According to GW (G₀W₀@PBEsol), a neutral O vacancy (3-fold site) in Zr3TiO8 (I-42m) (24-atom cell) has a calculated largest spacing between adjacent energy levels near the Fermi level of 2.584 eV and a calculated energy gap between occupied and unoccupied states of 1.796 eV.
According to DFT-r2SCAN, an Al₂CoTa(110) slab (P4/mmm, No. 123) (t_film = 6.0 Å) has a total magnetic moment per atom of 0.33 μB/atom.
At the optPBE-vdW level, a Ni-for-Au substitution (NiAu) (site 1 of 2) in Ag₁₂Au₃Cu (P4/mmm, No. 123) (1-in-6 replacement) (remark: doubtful: it includes the strain energy of another functional's geometry) shows a substitutional energy of 0.96 eV.
According to DFT (LDA), a 2D sheet of 16H polytype of CdI₂ (P6₃mc, No. 186) (3L) has an EA of 4.13 eV.
At the DFT (LDA) level, the (110) surface of MoRu3Al2 (P4/mmm) (8.4 Å film) shows a workfunction of 4.76 eV.
According to DFT-r2SCAN, a S-for-N substitution (SN) (site 1 of 2) in N₆TiY₅ (C2/m, No. 12) (1-in-18 replacement) has a near-Fermi-level density of states (DOS, window half-width ≈ 0.4 eV) of 0.209 states/eV per atom.
At the DFT-PBEsol level, a neutral Sr-site vacancy (VSr) in FSbSrZn (P4/nmm, No. 129) (32-atom host supercell, chemical potentials taken from the elemental phases) (remark: doubtful) shows an E_form of 3.49 eV.
According to optPBE-vdW, neutral Zn on the Ga site (ZnGa) in GaSc₃Zn₂ (P3̄m1, No. 164) (36-atom host supercell, chemical potentials taken from the elemental phases) (remark: doubtful: it includes the strain energy of another functional's geometry) has an E_form of 0.52 eV.
According to DFT-r2SCAN, TaV2Rh3Ni6 (C2/m) has an average distance from V to its 12 nearest neighbors of 2.574 Å and an average distance from Ta to its 12 nearest neighbors of 2.600 Å.
At the DFT-PBEsol level, LaBiO3 (P21/c) (remark: without LO-TO splitting) shows a top zone-centre optical mode of 528 cm-1.
At the optB86b-vdW level, a neutral Cu-site vacancy (VCu) (site 4 of 6) in γ-Al₄Cu₉ (52 atoms/cell) shows a near-Fermi-level density of states (DOS, window half-width ≈ 0.4 eV) of 0.210 states/eV per atom.
At the DFT-PBEsol level, a vanadium-for-Cu substitution in stannite-type Cu₂GeS₄Zn (1-in-10 replacement) (remark: doubtful: the moment doesn't fit the electron count, so bands are partly filled on this k-mesh) shows a total magnetization of the cell of 0.988 μ_B and a maximum local spin moment of 0.877 μ_B.
At the DFT-r2SCAN level, CuGaZn₃ (Cmcm, No. 63) shows a cell length a of 4.287 Å, a b of 11.61 Å, a lattice parameter c of 5.739 Å, a D_calc of 7.662 g/cm3, a mean distance to the closest neighbouring atom of 2.523 Å and a shortest interatomic distance of 2.497 Å.
According to vdW-DF-cx, GaNi₅Se₂ (I4/mmm, No. 139) (remark: doubtful: it includes the strain energy of another functional's geometry) has a formation energy from the elements of -0.29 eV atom⁻¹.
According to DFT-PBEsol, IrRuY₄ (C2/c, No. 15) has a near-Fermi-level density of states (DOS, window half-width ≈ 0.4 eV) of 0.819 states/eV per atom.
According to r²SCAN-L, Sb₆Y₅Zr (C2/m, No. 12) (remark: doubtful: it includes the strain energy of another functional's geometry) has a formation energy from the elements of -1.21 eV atom⁻¹.
At the HSE12s level, the (010) surface of Ca3Mg2In2 (Immm) (10.0 Å film) shows a calculated Eg of 0.00 eV.
According to N12, a Zr-for-Hf substitution (ZrHf) in Hf₆O (R3̄, No. 148) (1-in-24 replacement) (remark: doubtful: it includes the strain energy of another functional's geometry) has a substitutional energy of 0.02 eV.
At the PET-OMat-S (machine-learned potential) level, a Ge₃Sn(010) slab (Pmm2, No. 25) (H-capped slab of thickness 13.7 Å) shows a surface energy γ relative to the bulk crystal and gas-phase H₂ of 0.282 J m⁻².
At the DFT-PBEsol level, a GeSb₂Te₄(101̄1) slab (R3̄m, No. 166) (t_film = 3.7 Å) shows a surface formation energy of 0.43 J m⁻².
According to DFT-PBEsol, a C40 Ge₂Ta(0001) slab (P6₄22, No. 181) (t_film = 6.7 Å) has a near-Fermi-level density of states (DOS, window half-width ≈ 0.2 eV) of 0.683 states/eV per atom.
At the DFT-r2SCAN level, Cu₂MgO₄ (Imma, No. 74) (remark: doubtful) shows a near-Fermi-level density of states (DOS, window half-width ≈ 0.4 eV) of 0.461 states/eV per atom, a maximum local spin moment of 0.682 μ_B and a spin polarization P close to the Fermi level of -62.07 %.
At the DFT-r2SCAN level, a Li-for-Sn substitution (LiSn) in Ag₂S₄SnTi (Pmn2₁, No. 31) (1-in-4 replacement) (remark: doubtful: the moment doesn't fit the electron count, so bands are partly filled on this k-mesh) shows a total magnetization of the cell of 0.619 μ_B and a maximum local spin moment of 0.055 μ_B.
At the DD-r²SCANH level, a Pb-for-vanadium substitution (Pb_V) in α-O₅V₂ (Pmmn, No. 59) (1-in-8 replacement) shows a calculated largest spacing between adjacent energy levels near the Fermi level of 3.502 eV, a calculated energy gap between occupied and unoccupied states of 3.502 eV, a total magnetization of the cell of 1 μ_B and a maximum local spin moment of 0.915 μ_B. In experiments on undoped O5V2 (orthorhombic layered (Pmmn)), the optical gap is 2.38 eV (optical reflectance).